First-principles data

[PET-OMat-S (machine-learned potential)] gamma-ZrH (space group P42/mmc, #131) (remark: without LO-TO splitting): maximum zone-center phonon frequency (no LO-TO splitting) = 1295 1/cm
[GGA-PBEsol] MgZnO2 (magnesium zinc oxide) (space group Pm, #6), sheared by +1.5% between the [001] and [010] axes (remark: without LO-TO splitting): maximum zone-center phonon frequency (no LO-TO splitting) = 595 1/cm
[GGA-PBEsol] cuprite-type Ag2O (remark: without LO-TO splitting): maximum zone-center phonon frequency (no LO-TO splitting) = 566 1/cm [experiment: highest zone-centre phonon 540 cm⁻¹ (powder, 300 K, far-infrared absorption)]
[MACE-MPA-0+D3(BJ) (machine-learned potential)] YAl4N5 (yttrium aluminum nitride) (space group Immm, #71) (remark: without LO-TO splitting): maximum zone-center phonon frequency (no LO-TO splitting) = 768 1/cm